Computed values

[r²SCAN] monoclinic LuO4Ta [#7], (010) slab, 5.0 Å thick film: surface energy = 0.89 J/m2
[PBE+D3] CdHgCl4 [C2/m], sheet, 2 layers: ionization energy = 7.64 eV
[GGA-PBE] InTe [Fm-3m], (110) surface, 15.6 Å film: calculated band gap = 0.00 eV; vs lab value: bulk InTe (tetragonal TlSe-type, I4/mcm): band gap = 0.4 eV (77 K, scanning tunnelling spectroscopy)
[GGA-PBEsol] tetragonal C2HfNb [#123], substitutional Zr on the Hf site (ZrHf), on 1 of 8 sublattice sites: substitution energy = 0.11 eV
[GGA-PBEsol] InAlO3 [R3c]: bulk modulus = 181 GPa
[LDA] antifluorite K2S, (111) slab, 4.3 Å thick film: electron affinity = 0.52 eV
[r²SCAN] Pb2SnSe2Te [Imm2] (remark: doubtful: it includes the strain energy of another functional's geometry): energy of formation = -0.52 eV/atom
[r²SCAN] cubic CoTi [#221], (110) slab, 10.4 Å thick film (remark: doubtful): net moment = 0.22 μB/atom
[GGA-PBE] cubic Ba2O6PbZr [#225]: volume = 15.9 Å³/atom
[r2SCAN+SOC] Au3CuIn2, film with its surfaces parallel to the (110) planes, ~8 Å thick, outermost In replaced by Sn: work function = 4.53 eV
[GGA-PBE] tetragonal AsCu4Sb [#99], neutral vacant Sb site (VSb), 24-atom supercell, elemental reference states: defect formation energy = 1.39 eV
[RPBE] Li2FCl [P3m1], (11-20) surface, 10.7 Å film: electron affinity = 1.59 eV